1. TaMo5N6 (Cm): PET-OMat-S (machine-learned potential) ΔEf -0.54 eV atom⁻¹
2. alpha-sodium cobalt oxide: r²SCAN volume per atom 9.3 A^3/atom
3. tetragonal Ga5In2N7 (I-4m2, No. 119), -1.6% (001) biaxial strain: GGA-PBEsol strain perpendicular to the (001) plane 1.775 %
4. tetragonal gallium phosphate (GaPO4) (I-4, No. 82): MS2 me* 0.55 mₑ
5. TaSiC2 (P63mc): PET-MAD-S 1.6 (machine-learned potential) (remark: without LO-TO splitting) highest optical phonon frequency at Γ 780 cm^-1
6. trigonal Ga2ScYO6 (P-3m1, No. 164): SevenNet-0 (machine-learned potential) (remark: without LO-TO splitting) highest optical phonon frequency at Γ 668 cm^-1
7. orthorhombic CaSbI (Fmmm, No. 69): GGA-PBE volume per atom 34.1 A^3/atom
8. trigonal ordered Cd0.5Hg0.5Te (P3m1, No. 156): MACE-MPA-0+D3(BJ) (machine-learned potential) volume per atom 35.2 A^3/atom
9. copper monotelluride (CuTe), 2D slab: GGA-PBEsol (remark: doubtful) average DOS within approximately ±0.2 eV of the Fermi level 0.315 states/eV per atom
10. TiAl3-type Pd3V, +1.2% (001) biaxial strain: PET-OMat-S (machine-learned potential) volume per atom 14.8 A^3/atom; vs experimental value: unstrained Pd3V (I4/mmm): volume 14.34 Å³/atom (diffraction)
11. cubic Laves phase YCo2 (Fd-3m): MACE-MPA-0 (machine-learned potential) ΔEf -0.17 eV atom⁻¹
12. tetragonal WTaN2 (P4/mmm, No. 123), keeping the TaNbN2 lattice: r²SCAN average DOS within approximately ±0.2 eV of the Fermi level 0.528 states/eV per atom
13. tetragonal ordered Ga0.5Al0.5As (P-4m2, No. 115), -4.5% (001) biaxial strain: HSE06@PBE theoretical band gap Eg 1.63 eV
14. trigonal Si3Ge2Sn (P3m1, No. 156), +2% [1-100] uniaxial strain, lateral dimensions fixed: GGA-PBE mean NN distance 2.461 Å, shortest Ge–neighbor distance in the first coordination shell 2.412 Å, longest center-to-vertex distance in the Ge coordination polyhedron 2.593 Å
15. tetragonal CuSnPF (P4/mmm, No. 123): GGA-PBEsol ΔEf -0.68 eV atom⁻¹
16. monoclinic Sn2GeSiO8 (C2, No. 5), under uniaxial strain of -1.5% in the [100] direction: HSE06@PBE theoretical smallest valence-to-conduction band gap at the same k-point 4.427 eV
17. cubic TaGe (Fm-3m, No. 225): optB86b-vdW bulk modulus 158 GPa
18. trigonal tantalum carbide (TaC) (P3m1, No. 156), at 8 GPa: GGA-PBEsol a-axis length 3.370 Å, lattice parameter c 27.02 Å, mass density 12.05 g/cm^3, mean NN distance 2.045 Å, shortest C–neighbor distance in the first coordination shell 2.030 Å, longest center-to-vertex distance in the C coordination polyhedron 2.067 Å; vs experimental value: TaC (cubic, Fm-3m) at ambient pressure: density 14.65 g/cm³ (single crystal, 298 K)
19. AuCu (Pmmn): GGA-PBEsol length of lattice vector b 3.574 Å, mass density 15.09 g/cm^3, mean NN distance 2.609 Å; vs experimental value: AuCu (tetra-auricupride, P4/mmm): density 15.03 g/cm³
20. rhombohedral potassium bismuth sulfide (KBiS2) (R-3m, No. 166): GGA-PBE (remark: without LO-TO splitting) highest optical phonon frequency at Γ 244 cm^-1
21. SnVGe2 (Pmm2): MACE-MPA-0 (machine-learned potential) volume per atom 23.3 A^3/atom
22. TaNbW2Se8 (P-6m2): PBE+D3(BJ) bulk modulus 55 GPa
23. hexagonal carbon dioxide (CO2) (P6_222, No. 180): GW (G0W0@PBEsol) theoretical smallest valence-to-conduction band gap at the same k-point 9.390 eV
24. rhombohedral GaSc3O6 (R3, No. 146): PBE0 theoretical band gap Eg 6.96 eV